HgAl2CrF8 [Cmmm]; r²SCAN+U; largest atomic moment 2.92 μB; magnetisation 0.00 T; lead of parallel spins over the best other order -154 meV per magnetic atom
Bi2Ru2O7 [Fd-3m]; r2SCAN; largest atomic moment 0.97 μB; magnetisation 0.00 T; size of the spin polarisation at Fermi level 0.0 %; lead of parallel spins over the best other order -79 meV per magnetic atom
Eu3BiN [Pm-3m]; r²SCAN+rVV10; largest atomic moment 6.66 μB; magnetisation 1.93 T; size of the spin polarisation at Fermi level 97 %; lead of parallel spins over the best other order 47 meV per magnetic atom
AgP2O6 [P21]; r2SCAN; largest atomic moment 0.46 μB; magnetisation 0.00 T; lead of parallel spins over the best other order -45 meV per magnetic atom
CsMnCl3 [R-3m]; r²SCAN+U+rVV10; largest atomic moment 4.47 μB; magnetisation 0.00 T; lead of parallel spins over the best other order -29 meV per magnetic atom
EuSO4 [Cmcm]; PBE; largest atomic moment 6.75 μB; magnetisation 0.83 T; lead of parallel spins over the best other order 0.0 meV per magnetic atom
CrTe2 [R-3m]; r2SCAN (remark: the magnetic order is undecided); largest atomic moment 2.98 μB; magnetisation 0.36 T; size of the spin polarisation at Fermi level 30 %; lead of parallel spins over the best other order 3 meV per magnetic atom [expt.: CrTe2 (P-3m1): saturation moment per atom = 0.5667 μB]
Li2Ag3Ni2F10 [I4/mmm]; r²SCAN+U; largest atomic moment 1.71 μB; magnetisation 0.00 T; lead of parallel spins over the best other order -64 meV per magnetic atom
AgFeF5 [C2/c]; r²SCAN+rVV10; largest atomic moment 3.87 μB; magnetisation 0.00 T; lead of parallel spins over the best other order -29 meV per magnetic atom
EuTcH8 [P4/nnc]; r2SCAN; largest atomic moment 6.47 μB; magnetisation 0.81 T; size of the spin polarisation at Fermi level 100 %; lead of parallel spins over the best other order 5 meV per magnetic atom
CrF3 [Cmcm]; r²SCAN+U; largest atomic moment 2.40 μB; magnetisation 0.00 T; lead of parallel spins over the best other order -11 meV per magnetic atom [expt.: CrF3 (R-3c): ordered moment = 3 μB (for Cr, 4.2 K)]
MnNiP [Pnma]; PBE; largest atomic moment 2.24 μB; magnetisation 0.75 T; size of the spin polarisation at Fermi level 52 %; lead of parallel spins over the best other order 30 meV per magnetic atom
inverse trirutile Mn2TeO6 [P42/mnm]; r2SCAN; largest atomic moment 3.32 μB; magnetisation 0.00 T; lead of parallel spins over the best other order -39 meV per magnetic atom
orthorhombic Co2P; r2SCAN; largest atomic moment 1.23 μB; magnetisation 0.00 T; size of the spin polarisation at Fermi level 0.0 %
Sr2MnWO6 [R-3]; r2SCAN; largest atomic moment 4.11 μB; magnetisation 0.00 T; lead of parallel spins over the best other order -22 meV per magnetic atom [expt.: Sr2MnWO6 (P21/c): ordered moment = 4.54 μB (for Mn, 2.4 K, neutron powder diffraction)]
Mn6RhAl3 [R-3m]; r2SCAN; largest atomic moment 3.68 μB; magnetisation 0.56 T; size of the spin polarisation at Fermi level 11 %; lead of parallel spins over the best other order -128 meV per magnetic atom
FeAlCl6 [R3]; r²SCAN+rVV10; largest atomic moment 3.96 μB; magnetisation 0.00 T; lead of parallel spins over the best other order -7 meV per magnetic atom
NaEuTiO4 [Cmcm]; r2SCAN; largest atomic moment 5.93 μB; magnetisation 0.69 T; lead of parallel spins over the best other order 2 meV per magnetic atom
VOF2 [Cc]; r²SCAN+U (remark: the magnetic order is undecided); largest atomic moment 0.78 μB; magnetisation 0.24 T; lead of parallel spins over the best other order 0.0 meV per magnetic atom
KV2O5 [Cmme]; r²SCAN+U; largest atomic moment 0.68 μB; magnetisation 0.00 T; lead of parallel spins over the best other order -3 meV per magnetic atom
mawsonite Cu6Fe2SnS8; PBE; largest atomic moment 2.57 μB; magnetisation 0.00 T
GdBiSc2O6 [P21/m]; r2SCAN (remark: the magnetic order is undecided); largest atomic moment 6.84 μB; magnetisation 0.00 T; lead of parallel spins over the best other order 0.0 meV per magnetic atom
KFePdF6 [P42/mmc]; r²SCAN+U; largest atomic moment 4.00 μB; magnetisation 0.00 T; lead of parallel spins over the best other order -94 meV per magnetic atom
PtAu [P4/mmm]; r2SCAN; largest atomic moment 0.40 μB; magnetisation 0.00 T; size of the spin polarisation at Fermi level 0.0 %; lead of parallel spins over the best other order -0.3 meV per magnetic atom
RbFeO2 [Fd-3m]; r²SCAN+U; largest atomic moment 3.62 μB; magnetisation 0.00 T; lead of parallel spins over the best other order -419 meV per magnetic atom [expt.: RbFeO2 (Pbca): ordered moment = 3.925 μB (for Fe, neutron powder diffraction)]
NaCoPO4 [P21]; PBE; largest atomic moment 2.36 μB; magnetisation 0.00 T; lead of parallel spins over the best other order -1 meV per magnetic atom
B20 CoGe [P213]; r2SCAN (remark: the magnetic order is undecided); largest atomic moment 0.50 μB; magnetisation 0.00 T; size of the spin polarisation at Fermi level 0.0 %; lead of parallel spins over the best other order -3 meV per magnetic atom
Rb3MoBr6 [P6322]; r²SCAN+rVV10; largest atomic moment 2.20 μB; magnetisation 0.00 T; lead of parallel spins over the best other order -2 meV per magnetic atom
Mn3Cr2S6 [C2/m]; r²SCAN+rVV10; largest atomic moment 4.17 μB; magnetisation 0.00 T; lead of parallel spins over the best other order -34 meV per magnetic atom
Cu2Sb-type MnZnSb; r2SCAN; largest atomic moment 3.76 μB; magnetisation 0.00 T; size of the spin polarisation at Fermi level 0.0 %; lead of parallel spins over the best other order -6 meV per magnetic atom
M'-EuTaO4; r2SCAN (remark: the magnetic order is undecided); largest atomic moment 5.94 μB; magnetisation 0.00 T; lead of parallel spins over the best other order 0.0 meV per magnetic atom
MnUN2 [Pmmn]; r2SCAN; largest atomic moment 3.26 μB; magnetisation 0.00 T; size of the spin polarisation at Fermi level 0.0 %; lead of parallel spins over the best other order -447 meV per magnetic atom